We ran r²SCAN on Pb₂HfF₈ [C2/m] and found that its shear modulus of elasticity is 13 GPa and its Young's modulus of elasticity is 36 GPa. We ran r²SCANh on Bi₃InTa₄O₁₆ [P2] and found that its mean atomic volume is 13.4 Å³/atom. We ran r²SCAN on ErCuAs₂ [P4/nmm] (remark: 4f moments left out) and found that its magnetic moment per atom is 0.00 Bohr magnetons per atom. When Co6Al19 [C2/m] is calculated with r²SCAN, the mean atomic volume is 14.2 Å³/atom. We ran RPA on RPBE's orbitals, for r²SCAN+rVV10's lowest face on Dy2NiSb4 [P-4m2] and found that its surface formation energy calculated within the random-phase approximation (RPA) is 0.94 J/m². We ran r²SCAN+rVV10 with independent particles and G0W0's gap, at 589 nm on Tl₂SeO₄ (thallium selenate) [Pnma] (gap: G0W0, wavelength: 589, thickness: 500) and found that its real part of the refractive index at 589 nm (provided the direct gap exceeds the photon energy) is 1.98 and its optical birefringence at λ = 589 nm (provided ħω is below the direct bandgap) is 0.034. When Pr₂WN₄ [Fddd] is calculated with r²SCAN, the bulk modulus is 126 GPa. When Mn₆FeCo₅ [Immm] is calculated with r²SCAN, the magnetic moment per atom is 1.92 Bohr magnetons per atom. We ran the study of a defect (r²SCAN+rVV10, against HSE06's band edges) on an interstitial ruthenium atom in W(N₃)₆ (tungsten hexaazide) [P3̄] and found that its E_form (mid-gap Fermi level, growth conditions favoring the defect) is 0.57 eV and its energy to form the interstitial from its elemental reservoir at a mid-gap Fermi level is 0.57 eV. We ran r²SCAN on the (13-3) surface of Na4CuTeO6 [C2/c] and found that its specific surface energy is 0.90 J/m². We ran r²SCAN on LaIn₅ [Immm] and found that its bulk modulus is 51 GPa. When Dy₂Cu₁₂Ga₅ [R3̄m] is calculated with r²SCAN (remark: 4f moments left out), the magnetic moment per atom is 0.00 Bohr magnetons per atom. We ran the study of a defect (r²SCAN, against HSE06's band edges) on a bismuth-on-silicon substitution in ordered BeSiAs₁.₅P₀.₅ [C2] and found that its E_form (mid-gap Fermi level, growth conditions favoring the defect) is 1.73 eV. When a dilute Fe solute in Co3Ga [P63/mmc] is calculated with r²SCAN, the enthalpy of solution of Fe is -0.29 eV, the Fe solution enthalpy at saturation is 0.34 eV and the Fe solute misfit volume ΔV is 0.9 Å³. When Ca₃Ni₄Ga₄ [I4̄3m] is calculated with r²SCAN, the mean E_vac for a set of vacancies is 1.45 eV. When Mg4HgSe5 [I-4m2] is calculated with HSE06, the calculated VBM–CBM gap is 2.35 eV. When HfGeO4 [I41/amd] is calculated with HSE06, the calculated VBM–CBM gap is 6.29 eV. We ran r²SCAN on CoRu3Sn [Cm] and found that its bulk modulus is 204 GPa. We ran band alignment in G0W0 (on r²SCAN's bands) on the (011) surface of K2DyCl5 [Pnma] (remark: about 0.7 eV more on a face of like energy; 4f levels left out) and found that its E_vac − E_VBM (G0W0, lowest-energy surface) is 8.80 eV and its G0W0 electron affinity of the most stable surface is 0.50 eV. When zavaritskite (BiOF) [P4/nmm] is calculated with r²SCAN, the shear modulus of elasticity is 33 GPa and the Young's modulus of elasticity is 88 GPa. We ran HSE06 on MgZn₂O₃ [Cmc2₁] and found that its calculated smallest direct band-gap energy Eg,dir is 3.41 eV, its density is 4.72 g/cm3 and its E_compound − E_competing phases is 25 meV/atom. When MgZn2O3 (alloy, P63mc) is measured, the band gap is 3.99 eV (film, optical transmission). When the (0 0 1) Fe₃Ir₂ surface [C2/m] is calculated with r²SCAN, the specific surface energy is 2.67 J/m². We ran r²SCAN on a neutral palladium vacancy in LaPd₃In₂ [P6/mmm] (Pd-rich) and found that its defect formation energy is 1.31 eV. When Ta₃N₅ (tantalum(V) nitride) [Cmcm] is calculated with r²SCAN, the shear modulus of elasticity is 109 GPa and the Young's modulus of elasticity is 286 GPa.